With PET-OMAD-S (machine-learned potential), we obtain for Pd₅In in Cmmm, No. 65 a volume of 15.2 Å³ per atom. Calculations on V₅Al₄ in I4/mmm, No. 139 with PBEsol yield a density of states within about 0.2 eV of the Fermi level of 0.588 states/eV per atom. Calculations on W₂Ru₃Ni in Cm, No. 8 with HSE06 yield a calculated band gap of 0.00 eV. With AM05, we obtain for InCoGaF₆ in C2, No. 5 a net moment of 0.33 μB per atom. Calculations on Ti4S2Se5Te in P3m1 with r2SCAN (remark: doubtful: it includes the strain energy of another functional's geometry) yield an energy of formation of -1.29 eV per atom. With SG4, we obtain for kesterite CZGeSe an energy of formation of -0.32 eV per atom. Calculations on MnGe2 in I4/mcm with r2SCAN (remark: doubtful) yield a volume of 14.9 Å³ per atom. Calculations on Sr₂Mn₄Si₃Ge in Amm2, No. 38 with r2SCAN (remark: doubtful: it includes the strain energy of another functional's geometry) yield an energy of formation of -0.34 eV per atom. Calculations on Ag₂Cu₅ in R-3m, No. 166 with BEEF-vdW (remark: doubtful: it includes the strain energy of another functional's geometry) yield an energy relative to the I4/mmm structure of 36.59 meV/atom. With r2SCAN+D4, we obtain for Hg4Se3S in Cm a median energy of the optical transitions of 4.363 eV. With r2SCAN, we obtain for beta′-TiNi₂Al a density of states within about 0.2 eV of the Fermi level of 0.780 states/eV per atom and a mean Fermi velocity of 3.366 10⁵ m/s. Calculations on Ca2GeS4 in P21/m (+1.2% uniaxial strain along [001]) with PBEsol yield an energy relative to the unstrained cell of 0.588 meV/atom and a uniaxial stress, positive in tension of 0.803 GPa. Calculations on MoOs₃ in Pmmn, No. 59 (+1.5% (100) biaxial strain) with r2SCAN yield a density of states within about 0.2 eV of the Fermi level of 0.737 states/eV per atom, an energy relative to the unstrained cell of 14.16 meV/atom and a mean in-plane stress, positive in tension of 10.22 GPa. With PBEsol, we obtain for UPt₂In in I4/mmm, No. 139 (+2% (001) biaxial strain) a strain normal to the (001) plane of -2.381 %. With HSEsol, we obtain for rocksalt radium oxide a calculated band gap of 2.87 eV. Calculations on Ag₁₂AuIn₃ in P4/mmm, No. 123 with PBEsol yield a density of states within about 0.4 eV of the Fermi level of 0.301 states/eV per atom. Calculations on Hf₄NiGaN₂ in P-6m2, No. 187 with PET-OMat-S (machine-learned potential) yield an elastic constant C44 of 94.25 GPa, a Poisson's ratio (Hill average) of 0.276, a longitudinal speed of sound in a polycrystal of 4.793 km/s, a transverse speed of sound in a polycrystal of 2.666 km/s and an elastic Debye temperature of 358.6 K. Calculations on tungsten digermanide in I4/mmm, No. 139 (+1.2% (110) biaxial strain) with HSE06 yield a calculated band gap of 0.00 eV. Calculations on C₁₀H₅Cl₂NO₂ in P-1, No. 2 (at p = 1 GPa) with PET-OMat-S+D3(BJ) (machine-learned potential) yield a volume of 10.5 Å³ per atom. Measurements on C10H5Cl2NO2 (P-1) at ambient pressure find a volume of 11.82 Å³/atom (173 K, diffraction). Calculations on vanadium(IV) selenide in P-3m1, No. 164 (FM ordering) with r2SCAN+D3(BJ) (remark: doubtful) yield a net moment of 0.36 μB per atom. With MACE-MPA-0 (machine-learned potential), we obtain for Ag2SrO2 in P-3m1 a volume of 16.6 Å³ per atom. With EAM (force field), we obtain for Fe₅PdNi₆ in Immm, No. 71 a lowest optical phonon at the zone centre (negative if imaginary) of 89.47 cm⁻¹. Calculations on Fe₂Co₃Pd₄ in C2/m, No. 12 with optPBE-vdW yield a density of states within about 0.2 eV of the Fermi level of 0.927 states/eV per atom, a spin polarisation near the Fermi level of -71.45 % and a largest spin moment on one atom of 2.866 μB. Calculations on Sr₂CuMnO₃Se in P4/nmm, No. 129 with MACE-MPA-0 (machine-learned potential) yield a lowest optical phonon at the zone centre (negative if imaginary) of 21.90 cm⁻¹. With PBEsol, we obtain for FeCo₅Li₂ in I4/mmm, No. 139 (uniaxial [100] strain of -1.6%) a density of states within about 0.2 eV of the Fermi level of 0.978 states/eV per atom, a spin polarisation near the Fermi level of -64.16 %, a largest spin moment on one atom of 2.482 μB, an energy relative to the unstrained cell of 1.444 meV/atom and a uniaxial stress, positive in tension of -2.784 GPa. With evGW@r2SCAN, we obtain for wolframite-type indium orthoniobate (uniaxial [010] strain of +1.5%) a calculated smallest direct gap of 5.508 eV and a median energy of the optical transitions of 9.576 eV. With PBEsol, we obtain for BiAs₃Se₆ in P2₁/m, No. 11 (+1.5% (001) biaxial strain) a hole mass (harmonic mean over directions) of 0.536 m_e, an energy relative to the unstrained cell of 2.360 meV/atom and a mean in-plane stress, positive in tension of 1.078 GPa. Calculations on Pb3ZnSe3Te in Pm with r2SCAN yield a hole mass (harmonic mean over directions) of 0.661 m_e. Calculations on KIn₆ in Pm-3m, No. 221 with LDA (remark: without LO-TO splitting) yield a top optical phonon of 250 cm⁻¹. Calculations on CoNiAl₃ in Imm2, No. 44 (+1% (100) biaxial strain) with PET-OMat-S (machine-learned potential) yield a volume of 13.5 Å³ per atom. With rev-vdW-DF2, we obtain for γ-selenious anhydride a hole mass (harmonic mean over directions) of 2.755 m_e. With PET-OMAD-S (machine-learned potential), we obtain for SrMoSe4 in I41/amd a volume of 31.8 Å³ per atom.